Task: estimate the PET-OMat-S (machine-learned potential) result for V3CP (Cmcm) ((001) biaxial strain, ε = -1%).
Answer: energy relative to the unstrained cell 2.798 meV/atom and mean in-plane stress, positive in tension -4.003 GPa

Q: What does hybrid DFT (HSE06) give for LaCoNb2O7Br (P4/mmm) (-0.75% biaxial strain in the (001) plane)?
A: The largest spin moment on one atom is 2.697 μB.

Task: estimate the rev-vdW-DF2+SOC result for UNI (P4/nmm).
Answer: net magnetic moment 0.54 μB/atom

Q: What does DFT (PBEsol) give for TaMnCo2 (P4/mmm) (spins 120° spiral)?
A: The density of states within about 0.4 eV of the Fermi level is 1.150 states/eV per atom.

Q: What does DFT-LDA give for MgIrRuNiC (Pmmm)?
A: The volume is 12.1 Å³/atom.

Task: estimate the PET-OMat-S (machine-learned potential) result for intermetallic Nb3Ru4Ag (I4/mmm).
Answer: shear modulus (Hill average) 68.50 GPa, Young's modulus (Hill average) 185.4 GPa, elastic constant C11 334.6 GPa, elastic constant C12 137.7 GPa, elastic constant C13 169.4 GPa and elastic constant C33 275.3 GPa

Task: estimate the PBEsol+SOC result for W3VS2Se4Te2 (P3m1).
Answer: density of states within about 0.4 eV of the Fermi level 0.249 states/eV per atom, largest spin moment on one atom 0.801 μB and largest orbital moment on one atom, in size 0.001 μB

Task: estimate the MACE-MPA-0 (machine-learned potential) result for Nb2TiTaC4 (P3m1).
Answer: formation energy -0.25 eV/atom

Task: estimate the r2SCAN+D3(BJ)-ATM+SOC result for Si3C2Sn (P3m1) (+1.5% biaxial strain in the (0001) plane).
Answer: density of states within about 0.4 eV of the Fermi level 0.096 states/eV per atom, energy relative to the unstrained cell 6.248 meV/atom and mean in-plane stress, positive in tension 4.233 GPa

In the lab, AgGaTe2 (I-42d) shows a volume of 29.51 Å³/atom (diffraction).
Q: What does hybrid DFT (HSE06) give for silver gallium ditelluride (AgGaTe2) (I-42d)?
A: The volume is 30.8 Å³/atom.

Q: What does DFT (r2SCAN) give for MnFe4Pt3Pd4 (Pmmm) (remark: not the ground state)?
A: The density of states within about 0.4 eV of the Fermi level is 0.650 states/eV per atom, the spin polarisation near the Fermi level is -49.93 % and the largest spin moment on one atom is 3.958 μB.

Task: estimate the DFT-LDA result for Mn2SnGe (manganese tin germanide) (I4mm) ((001) biaxial strain, ε = +3%).
Answer: density of states within about 0.2 eV of the Fermi level 0.871 states/eV per atom and mean Fermi velocity 1.342 10⁵ m/s

Task: estimate the DFT-LDA result for intermetallic NbAu (P4/mmm).
Answer: volume 16.6 Å³/atom

Task: estimate the r2SCAN+rVV10 result for RuNiCoGa (F-43m).
Answer: formation energy -0.06 eV/atom

Task: estimate the DFT-LDA result for UCuAs2 (P4/nmm) (+1.5% biaxial strain in the (001) plane) (remark: doubtful: differences from other cells or methods may come from unequal k-meshes, smearings or other settings).
Answer: largest spin moment on one atom 1.783 μB

Task: estimate the DFT (r2SCAN) result for intermetallic Hf3IrPdIn3 (P-6) ((11-20) biaxial strain, ε = +2%).
Answer: calculated band gap 0.00 eV

Task: estimate the PBE0 result for C6H10N4O (P-1) (under 1 GPa pressure).
Answer: calculated band gap 5.79 eV

Task: estimate the hybrid DFT (HSE06) result for AgCd2AlSe4 (silver cadmium aluminum selenide) (Cm).
Answer: calculated band gap 1.23 eV

When TaO2 (P42/mnm) is measured, the band gap is 0.3 eV (film, spectroscopic ellipsometry).
Task: estimate the WC result for tantalum(IV) oxide (TaO2) (I4_1/amd).
Answer: calculated band gap 0.00 eV

Task: estimate the TM result for intermetallic TiMn2Al (P4/mmm) (remark: doubtful: it includes the strain energy of another functional's geometry).
Answer: formation energy -0.34 eV/atom

Task: estimate the DFT (PBEsol) result for CsVN2 (Fd-3m).
Answer: mean electron effective mass 0.21 m_e

Task: estimate the MACE-MPA-0 (machine-learned potential) result for InBiSi2O7 (C2).
Answer: bulk modulus 118 GPa

Q: What does DFT (r2SCAN) give for intermetallic CdGa3 (Cmmm) ([010] axis strained uniaxially by +2%)?
A: The volume is 19.1 Å³/atom.

Q: What does mBEEF give for intermetallic MnPt5 (Cmmm)?
A: The net magnetic moment is 0.80 μB/atom.

Task: estimate the LAK result for Ti2PSb (P6_3/mmc) ([11-20] axis strained uniaxially by +2%).
Answer: calculated band gap 0.00 eV

Task: estimate the DFT (r2SCAN) result for Zr6MoWN12 (zirconium molybdenum tungsten nitride) (Cm) ([010] axis strained uniaxially by +1%).
Answer: calculated smallest direct gap 2.104 eV

Task: estimate the DFT (PBEsol) result for intermetallic MnCo7 (Fm-3m) (under 9 GPa pressure).
Answer: lattice constant a 6.835 Å, density 9.723 g/cm³, mean distance to the nearest neighbour 2.417 Å, shortest distance from Mn to its first shell of neighbours 2.417 Å, longest distance from Mn to its first shell of neighbours 2.417 Å and change in volume -3.820 %

Experiment gives YGa (Cmcm) a volume of 23.79 Å³/atom (diffraction).
Task: estimate the DFT (r2SCAN) result for intermetallic YGa (Cmcm).
Answer: volume 23.9 Å³/atom

Task: estimate the DFT (PBEsol) result for Ba2WO5 (Pnma) (+0.75% shear strain between [001] and [100]).
Answer: hole mass (harmonic mean over directions) 4.573 m_e, energy relative to the unstrained cell 0.139 meV/atom and shear stress 0.375 GPa

As measured, AsSe (P21/c) has a = 6.73 Å (single crystal, single-crystal X-ray diffraction, on the paper's own axes). As measured, unstrained AsSe (monoclinic, P21/c) has a density of 4.811 g/cm³.
Task: estimate the r2SCAN+D3(BJ) result for arsenic monoselenide (AsSe) (P2_1/c) ([010] axis strained uniaxially by +1%).
Answer: lattice constant a 6.731 Å, lattice constant b 13.99 Å, lattice constant c 9.973 Å, density 4.746 g/cm³, mean distance to the nearest neighbour 2.386 Å and shortest distance from As to its first shell of neighbours 2.380 Å

Task: estimate the DFT (PBEsol) result for Sr2Fe2BiPN (Cm).
Answer: density of states within about 0.2 eV of the Fermi level 0.602 states/eV per atom, spin polarisation near the Fermi level -4.51 % and largest spin moment on one atom 1.351 μB

Task: estimate the DFT (PBEsol) result for HgMn3Se3Te (P3m1) (remark: not the ground state).
Answer: lowest optical phonon at the zone centre (negative if imaginary) 21.16 cm⁻¹